DFT results

crystal	symmetry	case	measured	method	remark	result
ordered Hf0.5Ti0.5SeTe	Cm, No. 8	-	-	r2SCAN+rVV10	-	calculated energy gap 0.0 eV
Sc2SbTe	R-3m, No. 166	(11-20) face, 6.2 Å thick film	-	r²SCAN	-	mean distance to the closest neighbouring atom 2.864 angstrom; distance between the top and bottom atomic planes of the slab 4.491 angstrom; shortest nearest-neighbor distance 2.777 angstrom
Mn2TaHf	P4/mmm, No. 123	(1 1 0) face, 4.3 Å thick film	-	HSE	doubtful	E_vac − E_F 4.4 eV
Ag3MgCa4	P4/mmm, No. 123	neutral O interstitial (O_i), pure-element reservoirs, 32-atom supercell	-	HSE	doubtful: it includes the strain energy of another functional's geometry	E_form -4.7 eV
Co5Mo	P-62m, No. 189	(10-10) face, 3.8 Å thick film	-	PBEsol+DMFT	-	largest long-lived d-shell local moment in the paramagnetic state 1.156 μB; maximum equal-time d-shell moment 1.839 μB; m*/m_band 3.248
WOCl4	I4, No. 79	vanadium incorporated on the W sublattice, 1 out of 5	-	SCAN	doubtful: it includes the strain energy of another functional's geometry	energy of substitution 0.8 eV
TiAlSiN	P63mc, No. 186	(11-20) face, 7.1 Å thick film	-	r²SCAN	doubtful: a label or description may not fit the structure that was computed	distance between the top and bottom atomic planes of the slab 6.384 angstrom
LaPdGeP	P4/nmm	-	-	GGA-PBEsol	-	formation enthalpy -1.0 eV atom⁻¹
AuBa2Sb	-	film with its surfaces parallel to the (110) planes, around 12 Å in thickness, indices relative to the ordered structure's axes, outermost Sb exchanged for Bi	-	HSE	-	calculated smallest valence-to-conduction band gap at the same k-point 0.886 eV
B-V2O5	-	Bi incorporated on the vanadium sublattice (Bi_V), 1 out of 8	-	GGA-PBEsol	-	energy of substitution 5.9 eV
TmMnO3	Pnma	-	ordered moment = 3.75 μB (orthorhombic perovskite, for Mn, 2 K, neutron powder diffraction)	GGA-PBEsol	-	near-Fermi-level density of states (DOS, window half-width ≈ 0.4 eV) 1.349 states/eV per atom; spin polarization near the Fermi level -76.29 %; largest on-site spin moment 2.723 μB
M-NbYO4	-	-	optical gap = 4.4 eV (at an unstated temperature, from Tauc plots of transmittance, on a single crystal)	DD-PBE0	-	calculated largest energy gap near the Fermi level 5.770 eV; calculated electronic gap between occupied and empty levels 5.770 eV
Sr3InO	Pm-3m	-	-	vdW-DF3-opt2	-	volume 28 Å^3/atom
PdIrSr4	C2/c, No. 15	(0 0 1) face, 12.8 Å thick film	-	r2SCAN+SOC	-	near-Fermi-level density of states (DOS, window half-width ≈ 0.2 eV) 0.558 states/eV per atom
SnGe8Si3	P3m1, No. 156	As incorporated on the Ge sublattice (As_Ge) (site 1 of 8), 1 out of 32	-	r²SCAN	-	calculated electronic gap between occupied and empty levels 0.000 eV
Pt2TiScCa	I-4m2, No. 119	Ta incorporated on the Sc sublattice (Ta_Sc), 1 out of 5	-	HISS	-	near-Fermi-level density of states (DOS, window half-width ≈ 0.4 eV) 0.515 states/eV per atom